Simulation summary

Calculations on Mg2SnCa2Se5 [I4mm] with MACE-MPA-0 (machine-learned potential) yield a volume of 25 Å³ per atom.
With r2SCAN, we obtain for InCuSeS [Cc] a volume of 23 Å³ per atom.
With PBEsol, we obtain for RuTaSc [Pmmm] a volume of 17 Å³ per atom.
Calculations on GaSeBr7 [Pc] with r2SCAN+D3(BJ) yield a volume of 34 Å³ per atom. Experiment gives GaSeBr7 (Pc) a volume of 33.69 Å³/atom (208 K, diffraction).
Calculations on β-WB [Cmcm] (-1.2% biaxial strain in the (001) plane) with PBEsol yield a volume of 10 Å³ per atom. Measurements on unstrained WB (I41/amd) find a volume of 10.27 Å³/atom (diffraction).
Calculations on Hg3PbTe4 [P-43m] with PBEsol yield a volume of 37 Å³ per atom.
Calculations on PdTcO4 [P2_1/c] (+3% biaxial strain in the (001) plane) with r2SCAN yield a volume of 11 Å³ per atom.
Calculations on MnKOSe [P4/nmm] with r2SCAN (remark: not the ground state) yield a volume of 22 Å³ per atom.